DFT results

vdW-DF2 run on LaHfPd₂Ga₂ (P3̄m1, #164) finished: theoretical electronic band gap = 0.00 eV
r2SCAN run on elpasolite Cs₂NaLuF₆ finished: density ρ = 5.320 g/cc, mean nearest-neighbour (NN) spacing = 2.366 Å, lattice constant a = 8.968 Å, average nearest-neighbor distance at the 12-coordinate Cs site = 3.172 Å
LDA run on AgGa3As2Se2 (P-4m2) finished: heat of formation = -0.34 eV/atom
LDA run on Zn₃SSeTe (Cm, #8) (remark: doubtful: it includes the strain energy of another functional's geometry) finished: heat of formation = -0.60 eV/atom
HSE06+D3(BJ) run on Al4TeSeS2 (R3m), at 2 GPa finished: theoretical Eg (direct) = 2.073 eV
optB88-vdW run on TiMoS4 (R3m) finished: volume per atom = 18.8 Å³ per atom
r2SCAN run on BiAuOSe (Cmme), on the lattice of YAuOSe finished: mean nearest-neighbour (NN) spacing = 2.417 Å, average nearest-neighbor distance at the 4-coordinate Bi site = 2.334 Å
PBEsol run on Nb₃Cu (Cmmm, #65) finished: volume per atom = 16.1 Å³ per atom
MACE-MPA-0 (machine-learned potential) run on TaFeRh2 (P4/mmm), on the lattice of TaRuRh2 finished: min. optical phonon freq. at Γ (imag. as negative) = 93.23 cm-1
HSE06 run on YAu₅ (P6̄2m, #189) finished: min. optical phonon freq. at Γ (imag. as negative) = 42.67 cm-1
PBEsol run on thallium(I) nitrate (R3m, #160) finished: density ρ = 5.227 g/cc, mean nearest-neighbour (NN) spacing = 1.593 Å, lattice constant a = 5.512 Å, average nearest-neighbor distance at the 9-coordinate Tl site = 2.944 Å [experiment: TlNO3 (orthorhombic, Pnma): density 5.55 g/cm³]
PBEsol+D4+SOC run on Ca₂SeF₂ (I4/mmm, #139) finished: min. optical phonon freq. at Γ (imag. as negative) = 99.92 cm-1
HSE06 run on PdCuMg2 (P4/mmm) finished: theoretical electronic band gap = 0.00 eV
PBEsol+D3(BJ) run on Ba₂SrO₃ (Immm, #71) finished: average electron effective mass = 0.47 m_0
PBEsol run on VB₃ (R3̄m, #166) finished: density of states within about 0.2 eV of the Fermi energy = 0.246 states/eV per atom, G_VRH = 180.8 GPa, Young's modulus (Voigt–Reuss–Hill average) = 436.3 GPa, C11 = 584.6 GPa, C12 = 123.7 GPa, C13 = 172.4 GPa
r2SCAN run on KLi₅F₆ (C2/m, #12) finished: heat of formation = -3.01 eV/atom
vdW-DF3-opt2 run on NaAgCaSnS₄ (I4̄, #82) finished: hole eff. mass (directional harmonic avg.) = 1.092 m_0
r2SCAN run on Ge₂N₂O (Cmc2₁, #36), (001)-plane biaxial strain: +1.6% (remark: without LO-TO splitting) finished: highest-frequency Γ mode without LO–TO splitting = 903 cm-1
r2SCAN+rVV10 run on PdGeS₄ (P2/m, #10), at 8 GPa finished: lattice constant a = 5.869 Å, b = 3.374 Å, c-axis lattice parameter = 5.493 Å, density ρ = 5.004 g/cc, mean nearest-neighbour (NN) spacing = 2.348 Å, minimum distance from Pd to its nearest neighbors = 2.355 Å
PBEsol run on Cs₂NaInH₆ (Fm3̄m, #225), at 4.5 GPa finished: ε(0) = 9.0
r2SCAN+D4 run on Cd₂Zn₃S₂Se₃ (R3m, #160) finished: volume per atom = 23.5 Å³ per atom
HSE06 run on ErMn₂Si₂ (I4/mmm, #139) finished: net spin moment = 2.08 μB/atom
HSE06+D3 run on yellow mercuric iodide (Cmc2₁, #36), at 2 GPa finished: lattice constant a = 4.363 Å, b = 7.410 Å, c-axis lattice parameter = 13.27 Å, density ρ = 7.037 g/cc, mean nearest-neighbour (NN) spacing = 2.657 Å, minimum distance from I to its nearest neighbors = 2.657 Å [experiment: HgI2 (Cmc21): a = 4.734, b = 7.408, c = 13.943 Å (diffraction, on the paper's own axes); HgI2 (β (yellow, orthorhombic), Cmc21) at ambient pressure: density 6.094 g/cm³]
MGGAC run on VIr3 (Pm-3m), +3% uniaxial strain along [001], other dimensions held finished: density of states within about 0.2 eV of the Fermi energy = 0.472 states/eV per atom, average Fermi velocity = 5.169 10⁵ m/s